1. monoclinic LiVF6 (space group #12), under uniaxial strain of +2.4% in the [001] direction, other dimensions fixed: r²SCAN+D3(BJ) lowest zone-center optical phonon frequency (negative if imaginary) -33.63 cm⁻¹, mean clamped-ion dielectric constant 2.438, polarization-averaged long-wavelength refractive index 1.562
2. orthorhombic InBiO4 (space group #63): DFT-LDA E_form -1.03 eV atom⁻¹
3. cubic ScGa3 (space group #225): GGA-PBEsol calculated VBM–CBM gap 0.00 eV [measured: ScGa3 (Pm-3m): band gap = 0 eV (a metal, no gap)]
4. monoclinic ordered CuAlSe0.5S1.5 (space group #5), uniaxial strain ε = +2% along [010]: GGA-PBEsol lowest zone-center optical phonon frequency (negative if imaginary) 73.44 cm⁻¹
5. Mg6Tl2N (space group Fm-3m): PET-OMAD-S (machine-learned potential) VRH shear modulus G 23.17 GPa, polycrystalline Young's modulus (Hill) 60.21 GPa, elastic stiffness constant C11 72.27 GPa, elastic stiffness constant C12 38.89 GPa, elastic stiffness constant C44 28.86 GPa, Voigt-Reuss-Hill Poisson ratio ν_VRH 0.299
6. TiVS3Se (space group Cm): optB88-vdW electronic density of states near the Fermi level (within about 0.2 eV) 0.489 states/eV per atom, degree of spin polarisation around E_F 67.44 %, largest local magnetic moment (spin contribution) 0.973 μB
7. monoclinic In3P2Sb (space group #8): HSE06 hybrid DFT (remark: doubtful: the gap is so narrow that the bands may be inverted) directional harmonic mean hole mass ⟨1/m_h*⟩⁻¹ 0.094 m_0
8. SrAuZn2Sn (space group I4mm): r2SCAN meta-GGA electronic density of states near the Fermi level (within about 0.2 eV) 0.334 states/eV per atom